Calculated properties

Formula & Space group & System & Theory & Remark & Result & experiment \\
\hline
Se1 Te4 Zn5 & #44 & (001) plane strained biaxially by +1.5% & r2SCAN & - & V/N 27.7 Å^3/atom & - \\
VO$_2$ (vanadium dioxide) & #136 & same cell size and shape as SnO$_2$ & LDA & - & electronic density of states near the Fermi level (within about 0.2 eV) 1.061 states/eV per atom; spin polarization near the Fermi level 99.97 %; elastic stiffness c11 79.31 GPa; elastic stiffness c12 -34.91 GPa; elastic stiffness c13 66.42 GPa; elastic stiffness c33 176.0 GPa & - \\
Bi1 Co1 O2 S1 & #25 & - & rev-vdW-DF2 & - & cell parameter a 3.583 angstrom; length of lattice vector b 4.248 angstrom; lattice parameter c 4.903 angstrom; ρ$_{calc}$ 7.388 g cm⁻³; mean distance to the closest neighbouring atom 2.053 angstrom; shortest Bi nearest-neighbour distance 2.509 angstrom & - \\
Si3 Sn2 & #8 & (001) plane strained biaxially by +1% & PET-OMat-S (machine-learned potential) & - & V/N 26.3 Å^3/atom & - \\
Al1 As1 Ni2 & #26 & (010) plane strained biaxially by -1% & PBE & - & electronic density of states near the Fermi level (within about 0.2 eV) 0.382 states/eV per atom; energy difference ΔE with respect to the unstrained lattice 1.472 meV/atom; avg. in-plane stress (+ = tension) -1.760 GPa & - \\
KSnSb & P63mc & - & PBEsol & - & V/N 35.9 Å^3/atom & volume 35.89 Å³/atom (diffraction) \\
FeIn2TiO6 & P-6m2 & - & LDA & - & ρ$_{calc}$ 6.354 g cm⁻³; mean distance to the closest neighbouring atom 1.961 angstrom; cell parameter a 3.296 angstrom; lattice parameter c 11.93 angstrom; average Fe-site bond length (5 nearest neighbors) 1.909 angstrom & - \\
O8 Si2 Sn1 Ti1 & #65 & - & r2SCAN & doubtful & effective mass of electrons 1.98 mₑ & - \\
Ga1 In1 Sc2 Se6 & #146 & - & HSE06 & - & theoretical band gap E$_g$ 1.67 eV & - \\
N8 Si1 Ti5 & #82 & -1% strain applied along the [100] axis & PBE & doubtful: the differences between the cells may be largely numerical noise or rounding & mean distance to the closest neighbouring atom 1.857 angstrom & - \\
Ge3 Si11 & #44 & -1.5% strain applied along the [100] axis & r2SCAN & - & hole conductivity effective mass (directional harmonic mean) 0.199 mₑ; energy difference ΔE with respect to the unstrained lattice 2.546 meV/atom; uniaxial stress σ (positive in tension) -2.627 GPa & - \\
CoCl$_2$ (cobalt(II) chloride) & - & nanosheet & PBEsol & - & largest local magnetic moment (spin contribution) 2.467 μB & - \\
Cs$_2$SiF$_6$ (cesium fluorosilicate) & #225 & pressurized to 10 GPa & LDA (VWN) & - & theoretical lowest direct bandgap 8.217 eV & - \\
Hg$_2$TeO$_3$ (mercury(I) tellurite) & #28 & - & PBE+D3(BJ) & - & theoretical band gap E$_g$ 1.89 eV & - \\
Mo1 N2 Ru1 & #164 & - & revPBE & - & electronic density of states near the Fermi level (within about 0.2 eV) 0.899 states/eV per atom; average Fermi velocity 3.515 10⁵ m/s; G$_{VRH}$ 104.7 GPa; VRH-averaged elastic modulus E 283.0 GPa; elastic stiffness c11 390.3 GPa; elastic stiffness c12 264.4 GPa & - \\
Mo3 S8 W1 & #25 & - & GW (G0W0@PBE) & - & theoretical lowest direct bandgap 2.010 eV & - \\
Fe5 Ni2 Pt3 & #123 & +1.5% strain applied along the [100] axis & PBE & - & magnetization M 1.66 μB per atom & - \\
Sc2Ru3Pd3C2 & P-4m2 & on the lattice of Sc2Ru3Ni3C2 & r2SCAN & - & electronic density of states near the Fermi level (within about 0.2 eV) 0.405 states/eV per atom & - \\
Al1 B3 N4 & #187 & pressurized to 6 GPa & r²SCAN+D3(BJ) & - & effective mass of electrons 0.52 mₑ & - \\
ZnCdSn2O6 & R3 & +1.2% uniaxial strain along [0001] & PBE & - & average transverse strain -0.225 % & - \\
Co1 Fe5 Mn2 & #38 & - & revPBE & doubtful: it includes the strain energy of another functional's geometry & formation energy per atom 0.11 eV atom⁻¹ & - \\
C1 Ge1 Sn2 & #25 & - & PBE & doubtful & lattice parameter c 6.474 angstrom & - \\
LaSn$_3$ (lanthanum tristannide) & #221 & same cell size and shape as LaPb$_3$ & rSCAN & doubtful & average Fermi velocity 5.762 10⁵ m/s & - \\
Ga1 In3 P4 & #215 & - & LDA & without LO-TO splitting & ω$_{max}$(Γ) 337 cm^-1 & - \\